| crystal | space group | case | measured | method | remark | result |
|---|---|---|---|---|---|---|
| Ba4ZrSnO8 | C2/m | - | - | WC | doubtful | hole eff. mass (directional harmonic avg.) 1.792 m0 |
| TaMo intermetallic | R$\bar{3}$m | - | - | MACE-MPA-0 (machine-learned potential) | - | atomic volume 17.1 Å³/atom |
| Cu$_{2}$NiCrF$_{7}$ (copper nickel chromium fluoride) | Imma | - | - | PBE+U | - | a-axis lattice constant 7.507 Å; b lattice parameter 10.54 Å; unit cell dimension c 6.972 Å |
| ordered Zr$_{0.25}$Ti$_{0.75}$Si$_{2}$ | C222 | - | - | revPBE | - | DOS near E$_{F}$ (about ±0.4 eV) 0.351 states/eV per atom |
| Cs$_{2}$Co$_{2}$Zn$_{4}$O$_{7}$ (cesium cobalt zinc oxide) | P4$_{2}$/mnm | - | - | r²SCAN | - | largest atomic spin magnetic moment 2.560 Bohr magnetons |
| Ba2LaNbO6 | C2/m | +1.5% biaxial strain in the (010) plane, other dimensions held | - | AM05 | doubtful | hole eff. mass (directional harmonic avg.) 2.045 m0 |
| BaHgPbSe$_{3}$ (barium mercury lead selenide) | P$\bar{6}$ | - | - | PET-OMat-S (machine-learned potential) | - | atomic volume 42.4 Å³/atom |
| MnCoNi$_{6}$ intermetallic | P4/mmm | - | - | GGA-PBE | - | net magnetic moment μ 1.13 μB per atom |
| ScTe (scandium telluride) | P6$_{3}$/mmc | - | - | LDA | doubtful: the average over energy may be far from the value at the Fermi level itself, and can even change the other way | DOS near E$_{F}$ (about ±0.2 eV) 0.542 states/eV per atom |
| Ba2ZrSnO6 | P4/mmm | - | - | GGA-PBEsol | doubtful | hole eff. mass (directional harmonic avg.) 1.335 m0 |
| GeSi$_{2}$O$_{6}$ | C2 | - | - | HSE06@PBE | - | calculated minimum direct band gap 6.478 eV |
| MnRu2Al | I4/mmm | -2% biaxial strain in the (001) plane | - | GGA-PBEsol | - | atomic volume 12.6 Å³/atom |
| GeZrN$_{2}$ | P$\bar{6}$m2 | - | - | r²SCAN+SOC | - | formation energy -0.36 eV atom⁻¹ |
| ordered Mg$_{0.4}$Zn$_{0.6}$O | Imm2 | (001)-plane biaxial strain: +0.5% | - | r²SCAN | - | largest Mg–ligand distance in the first coordination shell 1.972 Å; relative change in the (001) interplanar spacing -0.770 % |
| Hf$_{3}$Zr$_{4}$C$_{2}$N$_{5}$ | I4mm | (001)-plane biaxial strain: -0.8% | - | GGA-PBEsol | - | atomic volume 11.7 Å³/atom |
| In$_{3}$GaTe$_{2}$Se$_{2}$ | P3m1 | - | - | PBE+D3(BJ) | - | calculated minimum direct band gap 0.181 eV |
| SiO$_{2}$ | P6$_{4}$22 | +4.5% strain applied along the [1$\bar{1}$00] axis | - | r²SCAN | doubtful | hole eff. mass (directional harmonic avg.) 2.614 m0; energy relative to the unstrained structure 11.72 meV/atom |
| VN (vanadium nitride) | P6$_{3}$/mmc | (0001)-plane biaxial strain: +1.5% | unstrained VN (Fm-3m): volume = 8.79 Å³/atom (diffraction) | PET-OMat-S (machine-learned potential) | - | atomic volume 8.9 Å³/atom |
| NbMo2ReS8 | P-6m2, #187 | - | - | vdW-DF-cx | - | atomic volume 17.8 Å³/atom |
| Pb$_{2}$HfTiO$_{6}$ (lead hafnium titanium oxide) | P4/mmm | P = 1.5 GPa | - | GGA-PBEsol | - | hole eff. mass (directional harmonic avg.) 0.418 m0 |
| PbSrRu2O6 | P4mm | - | - | GGA-PBE | - | mass density 7.844 g/cc; average nearest-neighbor distance 2.146 Å; a-axis lattice constant 3.980 Å; unit cell dimension c 7.927 Å; mean distance between the ruthenium site and the 6 closest atoms 1.987 Å |
| ZrGeO$_{4}$ | P2/c | - | ZrGeO4 (I41/a): volume = 10.41 Å³/atom (diffraction) | GGA-PBE | - | atomic volume 12.7 Å³/atom |
| Hf$_{2}$Ti$_{3}$NbN$_{6}$ (hafnium titanium niobium nitride) | C2/m | (001)-plane biaxial strain: +1% | - | GGA-PBEsol | - | DOS near E$_{F}$ (about ±0.4 eV) 0.413 states/eV per atom; energy relative to the unstrained structure 3.874 meV/atom; direction-averaged in-plane stress σ$_{ip}$ (positive for tension) 6.199 GPa |
| Cd$_{6}$S$_{5}$Se | P3m1 | (10$\bar{1}$0)-plane biaxial strain: +1.6% | - | MACE-MPA-0 (machine-learned potential) | - | energy relative to the unstrained structure 2.919 meV/atom; direction-averaged in-plane stress σ$_{ip}$ (positive for tension) 1.087 GPa |
| InGa$_{2}$P$_{3}$ (indium gallium phosphide) | P3m1 | - | - | PBEsol+D3(BJ) | - | electron effective mass 0.10 m0 |
| CoNi$_{3}$Si$_{8}$ (cobalt nickel silicide) | R$\bar{3}$m | - | - | MACE-MPA-0 (machine-learned potential) | - | formation energy -0.40 eV atom⁻¹ |
| Ge$_{2}$SbGaTe$_{5}$ | P3m1 | (0001)-plane biaxial strain: +1% | - | r²SCAN | doubtful | DOS near E$_{F}$ (about ±0.2 eV) 0.211 states/eV per atom |
| TaWRu$_{3}$Co$_{3}$ intermetallic | P4mm | (001)-plane biaxial strain: -0.75% | - | optB88-vdW | - | atomic volume 13.1 Å³/atom |
| TiSiC$_{2}$ | P3m1 | - | - | PBE+D2 | - | calculated minimum direct band gap 1.074 eV |
| EuCoGe | Pnma | - | - | PBE+U | - | largest atomic spin magnetic moment 6.720 Bohr magnetons |
| VS$_{2}$ (vanadium sulfide) | P$\bar{3}$m1 | - | - | GGA-PBE | - | DOS near E$_{F}$ (about ±0.2 eV) 0.687 states/eV per atom; Fermi velocity averaged over the Fermi surface 3.395 10⁵ m/s |
| PdIr3SiGe3 | Pm | - | - | GGA-PBEsol | - | formation energy -0.49 eV atom⁻¹ |